| compound | space group | system | expt. | theory | remark | result |
|---|---|---|---|---|---|---|
| Zn₂STe | #160 | - | - | GGA-PBEsol | - | shear modulus (Hill average) 27.46 GPa; Young's modulus (Hill average) 71.61 GPa; elastic constant C11 102.6 GPa; elastic constant C12 39.94 GPa; elastic constant C13 36.68 GPa |
| wurtzite ZnO | #186 | -2.25% biaxial strain in the (0001) plane, other dimensions held | unstrained ZnO (wurtzite, P63mc): electron mass = 0.27 m_e | GGA-PBEsol | - | electron effective mass 0.14 electron masses |
| β-Si₃N₄ | - | started as P63 | - | GGA-PBEsol | - | energy relative to the P63/m structure -0.02 meV/atom |
| NbW3 | Pm-3m | - | - | GGA-PBEsol | - | formation energy 0.50 eV per atom |
| B2 BePd | Pm-3m | - | volume = 11.13 Å³/atom (diffraction) | r²SCAN | - | volume 11.2 Å³ per atom |
| NbTi₂CN₂ | #107 | on the lattice of Ti2VCN2 | - | r²SCAN | - | mean distance to the nearest neighbour 2.061 Å; mean distance from the Nb site to its 6 nearest neighbours 2.118 Å |
| In₄P₃As | #121 | - | - | GGA-PBEsol | - | elastic constant C13 50.33 GPa; elastic constant C33 90.38 GPa; elastic constant C44 41.20 GPa; Poisson's ratio (Hill average) 0.292; Vickers hardness (empirical estimate) 4.653 GPa; longitudinal speed of sound in a polycrystal 4.580 km/s |
| Cu₂BaSe₂ | #139 | -1.5% biaxial strain in the (001) plane | - | r2SCAN+SOC | - | electron effective mass 0.24 electron masses |
| anatase-type SnO2 | I41/amd | - | - | WC | doubtful: it includes the strain energy of another functional's geometry | energy relative to the rutile structure 75.22 meV/atom |
| gamma-CuTi | - | - | volume = 14.22 Å³/atom (diffraction) | GGA-PBEsol | - | volume 13.8 Å³ per atom |
| RbS₃Cl | #160 | - | - | HSE06@PBE | - | calculated smallest direct gap 2.914 eV |
| cubic CaF₂ | - | -3% biaxial strain in the (001) plane, other dimensions held | - | GGA-PBEsol | - | mean distance to the nearest neighbour 2.302 Å; shortest distance from F to its first shell of neighbours 2.302 Å; longest distance from F to its first shell of neighbours 2.302 Å |
| NiAs-type CuSn | - | +1% uniaxial strain along [0001] | - | SevenNet-0 (machine-learned potential) | - | energy relative to the unstrained cell 0.421 meV/atom; uniaxial stress, positive in tension 0.714 GPa |
| PtCu₂W | #123 | - | - | GGA-PBEsol | - | elastic Debye temperature 215.6 K |
| TiSiC₂ | #156 | - | - | GGA-PBEsol | - | formation energy -0.11 eV per atom |
| ZB GaAs | - | +1.5% biaxial strain in the (111) plane | - | GFN1-xTB (tight binding) | - | energy relative to the unstrained cell 3.728 meV/atom; mean in-plane stress, positive in tension 1.641 GPa |
| Ga₄As₃Sb | #156 | - | - | GGA-PBEsol | - | elastic constant C44 30.87 GPa; Poisson's ratio (Hill average) 0.254; Vickers hardness (empirical estimate) 5.619 GPa; longitudinal speed of sound in a polycrystal 4.581 km/s; transverse speed of sound in a polycrystal 2.629 km/s; elastic Debye temperature 300.9 K |
| CdAg₂Mg | #225 | - | volume = 18.29 Å³/atom (diffraction) | LDA | - | volume 17.0 Å³ per atom |
| 3R-CaGe₂ | - | - | - | GGA-PBEsol | - | elastic Debye temperature 351.8 K |
| antiperovskite InTi₃C | - | - | - | GGA-PBEsol | - | bulk modulus 159 GPa |
| w-BAs | - | - | - | revPBE+D3(BJ) | - | hole mass (harmonic mean over directions) 0.300 m_e |
| NbRuRhAl | P4mm | - | - | GGA-PBEsol | - | bulk modulus 228 GPa |
| GaBPSb | P3m1 | - | - | PBEsol+D3(BJ) | - | calculated band gap 0.64 eV |
| HgCd₃S₄ | #8 | - | - | GGA-PBEsol | - | mean distance from Cd to its 4 nearest neighbours 2.528 Å; mean distance from Hg to its 4 nearest neighbours 2.546 Å |
| ScAlN2 | R3m | - | - | PBEsol on HSE06 bands + spin-orbit coupling | - | electron mobility at 300 K (mean over directions) 33.85 cm²/(V s); electron mobility at 300 K (in the basal plane) 25.85 cm²/(V s); electron mobility at 300 K (along c) 49.86 cm²/(V s); electron mobility at 300 K (along the stress) 25.85 cm²/(V s); electron mobility at 300 K (across the stress, on average) 37.85 cm²/(V s) |
| VNa₃Se₄ | #217 | - | - | PET-MAD-S 1.6 (machine-learned potential) | - | shear modulus (Hill average) 6.67 GPa; Young's modulus (Hill average) 18.46 GPa; elastic constant C11 47.82 GPa; elastic constant C12 15.70 GPa; elastic constant C44 3.35 GPa; Poisson's ratio (Hill average) 0.384 |
| WSiC₂ | #115 | - | - | LDA | - | density of states within about 0.2 eV of the Fermi level 0.476 states/eV per atom |
| zinc-blende CdTe | - | - | band gap = 1.5 eV (bulk) | HSE06@PBE | - | calculated smallest direct gap 1.442 eV |
| AlGa₂N₃ | #119 | on the lattice of In2AlN3 | - | r²SCAN | - | hole mass (harmonic mean over directions) 0.324 m_e |
| cubic BP | - | +3.38% shear strain between [110] and [001] | - | GGA-PBEsol | - | mean distance to the nearest neighbour 1.938 Å; shortest distance from B to its first shell of neighbours 1.938 Å; longest distance from B to its first shell of neighbours 1.978 Å |
| Mo₂W₃ | #139 | - | - | GGA-PBEsol | - | phonon-limited resistivity at 300 K 5.8 μΩ cm |
| LiNbO2 | P63/mmc | -1.5% biaxial strain in the (0001) plane | - | LDA | - | energy relative to the unstrained cell 7.886 meV/atom; mean in-plane stress, positive in tension -9.157 GPa |